(11-20) CdZnSe2 surface (R3m), 4.1 Å film by PET-OMAD-S (machine-learned potential) => surface energy σ 0.3 J/m^2
Bi4InSbTe9 (P1), neutral tellurium vacancy (site 4 of 9), 30-atom cell, from the pure elements by MACE-MPA-0+D3(BJ) (machine-learned potential) => formation energy 1.4 eV
Ba2PdO3 (Immm) by DFT-PBE => lattice parameter along the a axis 3.874 Å, cell parameter along the b axis 4.134 Å, c-axis lattice parameter 13.37 Å [observed: a = 3.836, b = 4.08, c = 13.335 Å (powder X-ray diffraction, on the paper's own axes)]
HfSnS3Se (P3m1), neutral sulfur vacancy (site 2 of 3), 24-atom cell, from the pure elements by r2SCAN+D3(BJ) => formation energy 4.6 eV
LiMg2Sn (Cm), (010) surface, 8.3 Å film by DFT-PBEsol (remark: doubtful: it includes the strain energy of another functional's geometry) => surface energy σ 0.6 J/m^2
wurtzite GaP (P63mc) by DFT-HSE06 => computed largest eigenvalue gap in the neighborhood of the Fermi level 2.191 eV, computed gap between the highest occupied and lowest unoccupied levels 2.191 eV [observed: GaP (P63mc): band gap 2.19 eV (nanostructure, film, 10 K, photoluminescence excitation)]
rock-salt InP (Fm-3m), (001) surface, 16.4 Å film by MACE-MPA-0 (machine-learned potential) => surface energy σ 0.2 J/m^2 [observed: InP (F-43m): surface energy 0.86 J/m² ((110) face, fracture surface energy)]
(001) pyrite-type CdS2 surface (Pa-3), 12.6 Å film by HSE06@PBE => computed direct gap Eg,dir 2.502 eV
(001) SnGeO4 surface (P-42_1m), 12.2 Å film by DFT-PBE => valence band maximum below the vacuum level 5.8 eV
Nb3Au2, (001) surface slab, about 8 Å thick, with Hg for the outermost Au by DFT-PBEsol (remark: doubtful) => density of states within about 0.2 eV of the Fermi energy 1.011 states/eV per atom
AlScO3 (R32) by SevenNet-l3i5 (machine-learned potential) => formation energy from the elements -3.2 eV per atom
2H-GaCuO2 (P6_3/mmc) by SevenNet-0 (machine-learned potential) => average volume per atom 11 Å³ per atom [observed: GaCuO2 (R-3m): volume 11.32 Å³/atom (diffraction)]
tetragonal perovskite SrHfO3 by DFT-PBE => computed largest eigenvalue gap in the neighborhood of the Fermi level 4.116 eV, computed gap between the highest occupied and lowest unoccupied levels 4.116 eV [observed: SrHfO3 (cubic perovskite, Pm-3m): band gap 6.1 eV]
(110) NiCuAl2 surface (P4/mmm), 10.2 Å film by DFT-r2SCAN => computed electronic band gap 0.0 eV
(001) RuAs surface (Pnma), 9.5 Å film by DFT (LDA) (remark: doubtful: it includes the strain energy of another functional's geometry) => surface energy σ 1.9 J/m^2
CdPb (P-6m2), (11-20) surface, 10.2 Å film by WC (remark: doubtful: it includes the strain energy of another functional's geometry) => surface energy σ 0.4 J/m^2
NbMo3Se8 (Imm2), W substituting for Mo (site 2 of 2), 1 in 6 by PBE+D3(BJ) => lattice parameter along the a axis 3.314 Å, cell parameter along the b axis 25.15 Å, c-axis lattice parameter 5.742 Å, average distance from the dopant site to its 6 nearest neighbors 2.536 Å, ΔV/V (per-atom volumes) 0.189 %
Li4CuFeCl8 (C2/m), Zn substituting for Li (site 2 of 2), 1 in 8 by DFT-r2SCAN => density of states within about 0.4 eV of the Fermi energy 0.116 states/eV per atom, spin polarization near the Fermi level -96.05 %, M_tot per cell 9 μ_B, highest spin magnetic moment among all atomic sites 3.555 μ_B
AgCu2Sn (P2_1/m) by DFT (LDA) => density of states within about 0.4 eV of the Fermi energy 0.250 states/eV per atom
NbSiC2 (R3m) by DFT-PBE => average volume per atom 12 Å³ per atom
TaWMo2Se8 (P3m1) by optB88-vdW => density of states within about 0.4 eV of the Fermi energy 0.196 states/eV per atom
KMgAs (P4/nmm), neutral potassium vacancy, 24-atom cell by vdW-DF => computed largest eigenvalue gap in the neighborhood of the Fermi level 1.406 eV, computed gap between the highest occupied and lowest unoccupied levels 0.000 eV
MoN (Amm2), W substituting for Mo, under -3% of biaxial strain in the (10-10) plane, 12.5% W by DFT-PBEsol => density of states within about 0.4 eV of the Fermi energy 0.507 states/eV per atom
ZrSn2S6 (P-3m1), tantalum atom occupying a zirconium lattice site, 1 in 4 by PBE+D3(BJ) => lattice parameter along the a axis 3.629 Å, c-axis lattice parameter 17.32 Å, average distance from the dopant site to its 6 nearest neighbors 2.487 Å, ΔV/V (per-atom volumes) -1.607 %
VB (Fm-3m) by DFT-PBE => average volume per atom 10 Å³ per atom [observed: VB (Cmcm): volume 9.16 Å³/atom (295 K, diffraction)]
HfZr2S6, 2D sheet by PW91 => valence band maximum below the vacuum level 6.4 eV
alpha-GeSe (Pnma), 2D sheet, 1 layer by rev-vdW-DF2 (remark: doubtful) => cleaving energy 0.5 J/m^2
(110) Co2NiSi6 surface (Immm), 9.2 Å film by DFT-PBE (remark: doubtful: it includes the strain energy of another functional's geometry) => surface energy σ 1.3 J/m^2
In4Se3S (P3m1), neutral Se-on-S antisite, 32-atom cell, from the pure elements by PET-OMAD-S+D3(BJ) (machine-learned potential) => formation energy 0.3 eV
InGa3Sb4 (P-43m) by DFT-PBE => average volume per atom 32 Å³ per atom
Sn2Si3C4Ge (P3m1), nitrogen atom occupying a carbon lattice site (next to 3 Si and 1 Sn), 1 in 16 by PBE+D3 (remark: doubtful: it includes the strain energy of another functional's geometry) => ΔE_sub 0.0 eV
LuGaAl2O6 (R3), cadmium atom occupying a gallium lattice site, 1 in 4 by DFT-PBE => lattice parameter along the a axis 5.093 Å, c-axis lattice parameter 14.03 Å, average distance from the dopant site to its 6 nearest neighbors 2.280 Å, ΔV/V (per-atom volumes) 2.923 %